Calculated properties

SiBO$_3$F (P2$_1$, monoclinic) by HSE06 hybrid DFT => calculated min. direct gap 8.76 eV
emplectite BiCuS$_2$ by HSEsol => calculated min. direct gap 1.57 eV, calculated SOC-corrected band gap 1.16 eV, theoretical density 6.56 g/cm^3, formation energy ΔE$_{cp}$ relative to the most competing phases -11 meV/atom [experimental value: band gap 1.65 eV (approximate value), band gap 1.65 eV, density 6.38 g/cm³ (emplectite, 298 K)]
Zr(TeO$_3$)$_2$ (P2$_1$/c, monoclinic) by DFT (PBE) => calculated min. direct gap 3.62 eV
cubic perovskite caesium cadmium fluoride by HSE06 hybrid DFT => calculated min. direct gap 6.58 eV, theoretical density 5.49 g/cm^3, formation energy ΔE$_{cp}$ relative to the most competing phases -16 meV/atom [experimental value: density 5.639 g/cm³ (perovskite (cubic), 298 K, X-ray)]
ordered aeschynite-type YFeWO$_6$ by r2SCAN+U => calculated min. direct gap 2.70 eV
(H3O)Cl3 (R3m) by r2SCAN+D4 => calculated min. direct gap 3.13 eV
MnPS3 (C2/m) by r2SCAN+rVV10 => calculated min. direct gap 1.95 eV [experimental value: optical gap 3.0 eV (monoclinic)]
SiB$_4$S$_4$ (I$\bar{4}$, tetragonal) by HSE06 hybrid DFT => calculated min. direct gap 3.42 eV
pyrochlore Lu$_2$V$_2$O$_7$ by HSE06 hybrid DFT => calculated min. direct gap 2.41 eV, theoretical density 7.74 g/cm^3
Rb$_2$SnTe$_3$ (C2/m, monoclinic) by HSE06 hybrid DFT => calculated min. direct gap 1.53 eV
La$_3$SbO$_4$Cl$_4$ (Pmm2, orthorhombic) by HSE06 hybrid DFT => calculated min. direct gap 4.88 eV, theoretical density 5.32 g/cm^3, formation energy ΔE$_{cp}$ relative to the most competing phases -8 meV/atom
EuYBrF$_4$ (P4/nmm, tetragonal) by r2SCAN meta-GGA => calculated min. direct gap 1.55 eV
Li$_2$MgGeO$_4$ (C222$_1$, orthorhombic) by HSE06 hybrid DFT => calculated min. direct gap 5.74 eV [experimental value: Li2MgGeO4 (orthorhombic Pmn2_1, Pmn21): band gap 5.47 eV (powder, 300 K, diffuse reflectance spectroscopy)]
NaAl(CO$_3$)$_2$ (R32, rhombohedral) by HSE06 hybrid DFT => calculated min. direct gap 6.22 eV, theoretical density 2.73 g/cm^3, formation energy ΔE$_{cp}$ relative to the most competing phases 70 meV/atom
Mn(SeO3)2 (P21/c) by r2SCAN+U+rVV10 => calculated min. direct gap 2.18 eV
Bi$_3$InSe$_6$ (R3m, rhombohedral) by HSE06 hybrid DFT => calculated min. direct gap 0.98 eV